First-principles data

Pb2SSe (space group R-3m)
functional: HSE06 hybrid DFT
theoretical direct gap E_g,dir: 0.941 eV
observed: PbS0.5Se0.5 (alloy, Fm-3m): band gap = 0.33 eV (300 K)

cubic barium zirconate (space group Pm-3m), constrained to the SrZrO3 lattice
functional: DFT (PBE)
theoretical direct gap E_g,dir: 3.439 eV
observed: unstrained BaZrO3 (cubic perovskite, Pm-3m): smallest direct gap = 5.3 eV (Gamma-Gamma)

CaCH2O3Cl (space group C2/m), (001) biaxial strain, ε_∥ = -1.5%, ε_⊥ = 0
functional: HSE06@PBE
theoretical direct gap E_g,dir: 5.254 eV

HfZr2SnO8 (space group P-4m2)
functional: r2SCAN+rVV10
theoretical direct gap E_g,dir: 3.172 eV

sodium bismuth sulfide (space group I4_1/amd), (001) biaxial strain, ε = +2%
functional: DFT (PBE)
theoretical direct gap E_g,dir: 1.011 eV
observed: NaBiS2 (alloy, Fm-3m): band gap = 1.4 eV (nanostructure, optical absorption)

Al4PAsSb2 (space group Pm)
functional: HSE06+D3(BJ)
theoretical direct gap E_g,dir: 1.460 eV

cubic cadmium sulfide (space group F-43m), at p = 4 GPa
functional: PBE0
theoretical direct gap E_g,dir: 2.751 eV
observed: CdS (sphalerite, F-43m) at ambient pressure: band gap = 2.42 eV (298 K)

WMoSe4 (space group Pmmn), -1.5% uniaxial deformation along [001]
functional: PBE0
theoretical direct gap E_g,dir: 2.296 eV
observed: unstrained WMoSe4 (alloy, P63/mmc): smallest direct gap = 1.56 eV (optical absorption at room temperature)